First-principles data

Q: What does r2SCAN give for Cr2Au2C (P-3m1)?
A: The volume per atom is 13.7 Å3/atom.

Q: What does r²SCAN+U give for MgScGaO4 (Imma)?
A: The volume per atom is 11.2 Å3/atom.

Task: estimate the r2SCAN result for TiNb2Mn4Al (P4/mmm).
Answer: volume per atom 15.1 Å3/atom

Q: What does r2SCAN give for ScVO4 (P21212)?
A: The volume per atom is 13.4 Å3/atom.
In the lab, ScVO4 (I41/amd) shows a volume of 11.72 Å³/atom (diffraction).

Q: What does r2SCAN give for NbOF (P21/c)?
A: The volume per atom is 12.9 Å3/atom.

Task: estimate the r2SCAN result for LaGaAl (P6/mmm).
Answer: volume per atom 24.7 Å3/atom

Task: estimate the r²SCAN+rVV10 result for ZrWS5 (Pc).
Answer: volume per atom 20.2 Å3/atom

Q: What does r²SCAN+rVV10 give for molybdenum triselenide (P21)?
A: The volume per atom is 23.4 Å3/atom.

Task: estimate the r²SCAN+U result for cobalt pyrovanadate (C2/c).
Answer: volume per atom 13.4 Å3/atom
In experiments on Co2V2O7 (P21/c), the volume is 11.71 Å³/atom (diffraction).

Q: What does r2SCAN give for beta-nickel(II) sulfide?
A: The volume per atom is 13.9 Å3/atom.
Experiment gives NiS (R3m) a volume of 13.96 Å³/atom (diffraction).

Task: estimate the r2SCAN result for ZrMo2O5 (P1).
Answer: volume per atom 11.9 Å3/atom

Task: estimate the r2SCAN result for Ca3Ag4Si3 (Cmcm).
Answer: volume per atom 21.6 Å3/atom

Q: What does r²SCAN+U give for MoBO3 (R-3c)?
A: The volume per atom is 10.2 Å3/atom.

Q: What does r²SCAN+rVV10 give for YIF8 (P-1)?
A: The volume per atom is 14.1 Å3/atom.

Task: estimate the r²SCAN+U result for CaBiFeO4 (P212121).
Answer: volume per atom 13.3 Å3/atom

Q: What does r²SCAN+U give for Ca3Co2O5 (Amm2)?
A: The volume per atom is 13.1 Å3/atom.

Q: What does r2SCAN give for MnTcO4 (Cmmm)?
A: The volume per atom is 10.1 Å3/atom.

Task: estimate the r²SCAN+rVV10 result for Ga3Bi5 (Pmn21).
Answer: volume per atom 32.5 Å3/atom

Q: What does r²SCAN+rVV10 give for BiScSnO5 (P21/m)?
A: The volume per atom is 12.8 Å3/atom.

Task: estimate the r2SCAN result for Zr5O3 (Cmc21).
Answer: volume per atom 15.2 Å3/atom

Task: estimate the r2SCAN result for Ga2SiN3 (P-3m1).
Answer: volume per atom 11.6 Å3/atom

Task: estimate the r²SCAN+rVV10 result for Mn3S4 (P-1).
Answer: volume per atom 17.9 Å3/atom

Task: estimate the r2SCAN result for Pt4CuIn4 (P-6m2).
Answer: volume per atom 19.0 Å3/atom

Task: estimate the r²SCAN+U result for AgMnF6 (P-1).
Answer: volume per atom 12.7 Å3/atom